Computed values

Formula & Symmetry & System & Theory & Remark & Result & experiment \\
\hline
(100)-oriented CaCoNiAs$_{2}$ surface & I$\bar{4}$m2 & film thickness 8.0 Å & PBEsol & doubtful & maximum local spin moment 0.293 μB & - \\
LiRh$_{2}$As & Fm$\bar{3}$m & Ag substitutional on Rh, site fraction 1/16 & PBEsol & - & density of states within about 0.4 eV of the Fermi energy 0.541 states/eV per atom & - \\
(110)-oriented γ''-FeN surface & - & film thickness 5.9 Å & PBEsol & doubtful & E$_{surf}$ 1.6 J/m2 & - \\
C15 YAl$_{2}$ & - & - & PBE & doubtful: the average over energy may be far from the value at the Fermi level itself, and can even change the other way & density of states within about 0.4 eV of the Fermi energy 0.500 states/eV per atom & - \\
NbWS$_{4}$ & Cm & - & rev-vdW-DF2 & - & cell volume per atom 18 A^3/atom & - \\
VO$_{2}$ & - & thin (001)-oriented layer, ~7 Å thick, outermost V replaced by Ti & PBE & - & density of states within about 0.2 eV of the Fermi energy 0.383 states/eV per atom; spin polarization P close to the Fermi level 83.02 %; maximum local spin moment 0.948 μB & - \\
KMgBi & P4/nmm & neutral O interstitial, 24-atom cell & r2SCAN & - & calculated width of the largest electronic gap close to E$_{F}$ 1.055 eV; calculated occupied-unoccupied gap 1.055 eV & undoped KMgBi (P4/nmm): band gap = 0.02 eV (single crystal, 5.2 K, scanning tunnelling spectroscopy) \\
TaWS$_{4}$ & P$\bar{6}$m2 & Sb substitutional on S (next to 3 W), 25% Sb doping & LDA & - & density of states within about 0.4 eV of the Fermi energy 0.643 states/eV per atom & - \\
beta-InSe & P6$_{3}$/mmc & 2D slab, 3L & LDA & - & electron affinity (EA) 4.9 eV & InSe (layered, R3m): electron affinity = 4.45 eV (few layers) \\
L12 PdAu$_{3}$ & Pm$\bar{3}$m & - & PBEsol & - & cell volume per atom 16 A^3/atom & - \\
HfPtSe$_{4}$ & P$\bar{3}$m1 & Sn substitutional on Pt, site fraction 1/4 & PBE+D3(BJ) & - & substitution energy E$_{sub}$ -0.1 eV & - \\
wurtzite GaAs & P6$_{3}$mc & - & PBE & - & calculated electronic band gap 0.5 eV & GaAs (phase not stated): band gap = 1.42 eV (approximate, undoped) \\
Sb4Se2STe3 & Cm & - & PBEsol & doubtful: the cell and its end members may not have kept one structure & ΔH$_{mix}$ relative to Sb$_{4}$S$_{3}$Te$_{3}$ (Cm) and Sb$_{4}$Se$_{3}$Te$_{3}$ (Cm) 16.73 meV/atom & - \\
In3GaAl4P6As2 & Pm & - & PBE+D3 & - & m$_{h}$* (harmonic average over directions) 0.238 m_e & - \\
GaBP$_{2}$ & P3m1 & - & HSE06@PBE & - & calculated direct band gap 1.768 eV & - \\
TaS$_{2}$ & - & Fe substitutional on Ta in a sheet, site fraction 1/12 & r2SCAN & doubtful & E$_{vac}$ − E$_{F}$ 5.3 eV & - \\
ZnCdSe$_{2}$ & P$\bar{4}$m2 & - & LDA & - & cell volume per atom 22 A^3/atom & - \\
(001)-oriented PtNi$_{2}$ surface & Immm & film thickness 15.5 Å & PBE & - & density of states within about 0.2 eV of the Fermi energy 1.570 states/eV per atom; spin polarization P close to the Fermi level -66.28 %; maximum local spin moment 0.806 μB & - \\
alpha-Si$_{3}$N$_{4}$ & - & neutral H in an interstitial position, silicon-rich, 28 atoms/cell & PBEsol & - & E$_{f}$ 3.6 eV & - \\
wurtzite BN & - & neutral O in an interstitial position, 36 atoms/cell & HSE06 & - & calculated width of the largest electronic gap close to E$_{F}$ 5.593 eV; calculated occupied-unoccupied gap 5.593 eV & undoped BN (phase not stated): band gap = 5.8 eV (298 K) \\
ZrSi$_{5}$N$_{8}$ & I$\bar{4}$ & neutral vacant Si site (site 1 of 2), 28 atoms/cell & GFN1-xTB (tight binding) & - & calculated occupied-unoccupied gap 0.319 eV & - \\
TiNbO4 & Cmmm & - & PBEsol & - & cell volume per atom 11 A^3/atom & - \\
CdZnS2 & P3m1 & - & PBE0 & - & calculated width of the largest electronic gap close to E$_{F}$ 3.076 eV; calculated occupied-unoccupied gap 3.076 eV & - \\
MgCd$_{2}$PAs & P3m1 & - & PET-OMat-S (machine-learned potential) & - & E$_{form}$ -0.2 eV atom⁻¹ & - \\